DFT-LDA gives a (010)-oriented surface of Ge5 S1 Se2 Te2 in No. 8 (slab thickness = 4.0 Å) an electron affinity of 4.1 eV. HSE predicts that a freestanding sheet of aluminium nitride (AlN) has an electron affinity of 2.1 eV. Experimentally, SiO2 (amorphous) has an electron affinity of 0.9 eV (300 K, approximate). HSE06@PBE gives a (001)-oriented surface of α-cristobalite silicon(IV) oxide (slab thickness = 8.8 Å) an electron affinity of 3.9 eV. In experiments on Al2O3 (phase not stated), the electron affinity is 1.92 eV. GGA-PBE gives a (0001)-oriented surface of sapphire (aluminum(III) oxide) (slab thickness = 4.3 Å) an electron affinity of 2.1 eV. r²SCAN predicts that a (110)-oriented surface of barium tungsten oxide (BaWO4) in No. 141 (slab thickness = 11.3 Å) has an electron affinity of 2.7 eV. As measured, TlI (Cmcm) has an electron affinity of 3 eV. GGA-PBE predicts that a (001)-oriented surface of thallium monoiodide (TlI) in No. 225 (slab thickness = 14.2 Å) has an electron affinity of 2.9 eV. Experimentally, TiO2 (rutile, P42/mnm) has an electron affinity of 4 eV (single crystal, derived from Au barrier height, assuming effective mass 9 m0, Au Schottky barrier). rSCAN predicts that the (100) surface of rutile TiO2 in P42/mnm (11.5 Å film) has an electron affinity of 5.7 eV. HSE gives a freestanding sheet of As1 Au1 P2 Se7 in No. 5 (thickness of 2 layers) (remark: doubtful) an electron affinity of 4.0 eV. Experimentally, the (110) surface of GaSb (F-43m) has an electron affinity of 4.06 eV (single crystal, (110) face, photoelectric threshold minus gap). GGA-PBEsol gives the (110) surface of zinc-blende GaSb in F-43m (8.6 Å film) an electron affinity of 4.0 eV. When BN (cubic, F-43m) is measured, the electron affinity is -0.3 eV. DFT-LDA gives a (11-20)-oriented surface of w-boron nitride (slab thickness = 6.4 Å) an electron affinity of 3.3 eV. HSE06@PBE predicts that a (11-20)-oriented surface of ordered ZnS0.5Se0.5 in No. 160 (slab thickness = 7.8 Å) has an electron affinity of 3.3 eV. GGA-PBE gives a (11-20)-oriented surface of As1 In3 P1 Sb1 in No. 156 (slab thickness = 8.7 Å) an electron affinity of 3.7 eV. HSE gives a (010)-oriented surface of cadmium monoantimonide (CdSb) in No. 61 (slab thickness = 4.1 Å) an electron affinity of 3.4 eV. Measurements on Bi2Te3 (R-3m) find an electron affinity of 5.2 eV. HSE gives a freestanding sheet of dibismuth tritelluride (Bi2Te3) in No. 166 (thickness of 3 layers) an electron affinity of 4.4 eV. RPBE predicts that a freestanding sheet of S4 Sn1 Zr1 has an electron affinity of 6.2 eV. In the lab, GeS (Pnma) shows an electron affinity of 4.11 eV (photoemission ionisation energy minus band gap). rev-vdW-DF2 gives a sheet of orthorhombic GeS in Pnma (1 layer) an electron affinity of 3.5 eV. vdW-DF-cx predicts that the (11-20) surface of AuAlTe2 in R3m (4.5 Å film) has an electron affinity of 3.3 eV. GGA-PBE gives a (110)-oriented surface of F6 Ge1 K1 Na1 in No. 216 (slab thickness = 8.8 Å) an electron affinity of 3.1 eV. HSE06@PBE predicts that a sheet of Sb2SeTe2 in R3m (2 layers) (remark: doubtful) has an electron affinity of 4.7 eV. GGA-PBEsol predicts that a (100)-oriented surface of ordered Hf0.5Zr0.5O2 in No. 59 (slab thickness = 7.1 Å) has an electron affinity of 2.4 eV. GGA-PBE gives a (11-20)-oriented surface of ordered AlP0.5Sb0.5 in No. 160 (slab thickness = 12.4 Å) an electron affinity of 4.2 eV. GGA-PBE gives the (001) surface of HfSnO4 in P21/c (8.1 Å film) an electron affinity of 4.4 eV. Measurements on the (110) surface of ZnSe (F-43m) find an electron affinity of 4.12 eV ((110) face, photoemission ionisation energy minus band gap). revPBE+D3(BJ) gives a (110)-oriented surface of zinc-blende ZnSe (slab thickness = 6.0 Å) an electron affinity of 3.5 eV. HSE gives a (001)-oriented surface of Na1 Sb1 in No. 14 (slab thickness = 16.4 Å) an electron affinity of 2.5 eV. r²SCAN predicts that a freestanding sheet of magnesium aluminium hydride (MgAl2H8) has an electron affinity of 2.8 eV. optB88-vdW predicts that the (010) surface of Y4InN5 in Immm (9.7 Å film) has an electron affinity of 2.9 eV. PW91 gives a (110)-oriented surface of zinc-blende Si0.5Ge0.5 in No. 216 (4.0 Å thick hydrogen-passivated film) an electron affinity of 2.8 eV. GGA-PBE predicts that a (001)-oriented surface of scheelite-type strontium molybdate(VI) (slab thickness = 6.1 Å) has an electron affinity of 3.3 eV. DFT-LDA predicts that a (10-10)-oriented surface of Au1 O2 Sc1 in No. 194 (slab thickness = 13.9 Å) has an electron affinity of 3.6 eV. Measurements on BeO (P63mc) find an electron affinity of 1.5 eV. GGA-PBE gives a (10-10)-oriented surface of bromellite (beryllium monoxide) (slab thickness = 4.7 Å) an electron affinity of 1.4 eV. DFT-LDA gives a slab model of the (110) surface of gallium monophosphide (GaP) (thickness of about 8 Å, with substitution of the outermost P by As) an electron affinity of 4.3 eV. HSE predicts that a freestanding sheet of plumbous chloride (PbCl2) has an electron affinity of 4.0 eV.